{"formula": "Sr2ZrTiO6", "sg": "C2/m", "case": "-1.6% biaxial strain in the (001) plane", "xc": "r2SCAN", "lowest optical-branch frequency at the BZ center (negative for an imaginary mode) [cm-1]": 75.30, "orientationally averaged electronic relative permittivity εr,∞": 4.839, "directionally averaged long-wavelength refractive index": 2.200}
{"formula": "CdS", "sg": "I4/m", "xc": "PET-OMat-S (machine-learned potential)", "lowest optical-branch frequency at the BZ center (negative for an imaginary mode) [cm-1]": 34.71}
{"formula": "Hg₂PI₂", "sg": "P1̄", "xc": "PET-OMat-S+D3(BJ) (machine-learned potential)", "lowest optical-branch frequency at the BZ center (negative for an imaginary mode) [cm-1]": 27.28}
{"formula": "InGa₂AsBi₂", "sg": "I4̄m2", "xc": "PET-MAD-S 1.6 (machine-learned potential)", "remark": "metallic, and in good metals electrons carry most of the heat; the lattice part leaves out scattering by electrons, so may be too high", "lowest optical-branch frequency at the BZ center (negative for an imaginary mode) [cm-1]": 34.38, "Tr(κL)/3 at 300 K [W m-1 K-1]": 4.758, "κ_lat ⊥ c at 300 K [W m-1 K-1]": 5.398, "lattice thermal conductivity (κxx + κyy + κzz)/3 at 300 K with one isotope per element [W m-1 K-1]": 4.779}
{"formula": "CsAcSeTe", "sg": "R3m", "case": "-1.6% uniaxial strain along [0001]", "xc": "PBEsol", "lowest optical-branch frequency at the BZ center (negative for an imaginary mode) [cm-1]": 50.42}
{"formula": "D022 TaNi₃", "sg": "I4/mmm", "case": "-2.4% biaxial strain in the (001) plane", "xc": "EAM (force field)", "lowest optical-branch frequency at the BZ center (negative for an imaginary mode) [cm-1]": 142.1}
{"formula": "Mn₂N", "sg": "P6₃/mmc", "case": "+1.2% biaxial strain in the (0001) plane", "xc": "HSE12s", "lowest optical-branch frequency at the BZ center (negative for an imaginary mode) [cm-1]": 120.2}
{"formula": "TaIrPdNi", "sg": "I4̄m2", "xc": "r2SCAN", "lowest optical-branch frequency at the BZ center (negative for an imaginary mode) [cm-1]": 122.6}
{"formula": "Lu₂AlGaN₄", "sg": "C2/m", "case": "on the lattice of Sc2AlGaN4", "xc": "r2SCAN", "lowest optical-branch frequency at the BZ center (negative for an imaginary mode) [cm-1]": 126.0, "orientationally averaged electronic relative permittivity εr,∞": 7.520, "directionally averaged long-wavelength refractive index": 2.742}
{"formula": "In₆P₂AsSb₃", "sg": "P3m1", "xc": "LDA", "lowest optical-branch frequency at the BZ center (negative for an imaginary mode) [cm-1]": 24.23}
{"formula": "Rb₂CdF₂Cl₂", "sg": "I4/mmm", "case": "at 1.5 GPa", "xc": "r2SCAN", "lowest optical-branch frequency at the BZ center (negative for an imaginary mode) [cm-1]": 57.65, "orientationally averaged electronic relative permittivity εr,∞": 2.562, "directionally averaged long-wavelength refractive index": 1.601, "birefringence (ne − no)": 0.053}
{"formula": "Ti₂ZnN MAX phase", "case": "+2% biaxial strain in the (0001) plane, other dimensions held", "xc": "HSE06", "lowest optical-branch frequency at the BZ center (negative for an imaginary mode) [cm-1]": 83.33}
{"formula": "Ni2In-type CaH2", "sg": "P63/mmc", "case": "started as Cmcm", "xc": "PBEsol", "lowest optical-branch frequency at the BZ center (negative for an imaginary mode) [cm-1]": 162.5}
{"formula": "CaLa₂Zn", "sg": "P4/mmm", "xc": "HSE06", "lowest optical-branch frequency at the BZ center (negative for an imaginary mode) [cm-1]": 78.15}
{"formula": "InB3N2As2", "sg": "Amm2", "xc": "MACE-MPA-0 (machine-learned potential)", "lowest optical-branch frequency at the BZ center (negative for an imaginary mode) [cm-1]": 63.80}
{"formula": "zinc blende MgTe", "case": "+0.8% biaxial strain in the (001) plane", "xc": "PBEsol", "lowest optical-branch frequency at the BZ center (negative for an imaginary mode) [cm-1]": 234.9, "orientationally averaged electronic relative permittivity εr,∞": 5.585, "Tr(κL)/3 at 300 K [W m-1 K-1]": 11.38, "κ_lat ⊥ c at 300 K [W m-1 K-1]": 11.19, "lattice thermal conductivity κL along c at 300 K [W m-1 K-1]": 11.76, "lattice thermal conductivity (κxx + κyy + κzz)/3 at 300 K with one isotope per element [W m-1 K-1]": 11.74}
{"formula": "Co₂MoSi₃", "sg": "P4̄m2", "xc": "HSE06", "lowest optical-branch frequency at the BZ center (negative for an imaginary mode) [cm-1]": 208.2}
{"formula": "InAlB2P4", "sg": "Pm", "xc": "r2SCAN", "lowest optical-branch frequency at the BZ center (negative for an imaginary mode) [cm-1]": 64.12}
{"formula": "Al₂CS", "sg": "P4̄m2", "xc": "PBEsol", "lowest optical-branch frequency at the BZ center (negative for an imaginary mode) [cm-1]": 219.6}
{"formula": "Mg₃N₂", "sg": "P6₃/mmc", "case": "+1% biaxial strain in the (0001) plane", "xc": "r2SCAN", "lowest optical-branch frequency at the BZ center (negative for an imaginary mode) [cm-1]": 145.3, "Tr(κL)/3 at 300 K [W m-1 K-1]": 10.59, "κ_lat ⊥ c at 300 K [W m-1 K-1]": 8.723, "lattice thermal conductivity (κxx + κyy + κzz)/3 at 300 K with one isotope per element [W m-1 K-1]": 10.78}
{"formula": "3R-WS2", "sg": "R3m", "xc": "rev-vdW-DF2", "lowest optical-branch frequency at the BZ center (negative for an imaginary mode) [cm-1]": 290.9, "Tr(κL)/3 at 300 K [W m-1 K-1]": 119.9, "κ_lat ⊥ c at 300 K [W m-1 K-1]": 178.3, "lattice thermal conductivity (κxx + κyy + κzz)/3 at 300 K with one isotope per element [W m-1 K-1]": 164.7, "experiment": "WS2 (P63/mmc): thermal conductivity 53 W/(m K) (bilayer), thermal conductivity 124 W/(m K) (in the basal plane, 295 K)"}
{"formula": "NaBeAs", "sg": "P4/nmm", "xc": "HSE06", "lowest optical-branch frequency at the BZ center (negative for an imaginary mode) [cm-1]": 110.0}
{"formula": "BaSr₂TiSn₂O₉", "sg": "P3m1", "xc": "r2SCAN", "lowest optical-branch frequency at the BZ center (negative for an imaginary mode) [cm-1]": -73.81}
{"formula": "B₃N₂P", "sg": "C222", "case": "at 1.5 GPa", "xc": "r2SCAN", "lowest optical-branch frequency at the BZ center (negative for an imaginary mode) [cm-1]": 371.7, "Tr(κL)/3 at 300 K [W m-1 K-1]": 89.42, "lattice thermal conductivity (κxx + κyy + κzz)/3 at 300 K with one isotope per element [W m-1 K-1]": 94.95}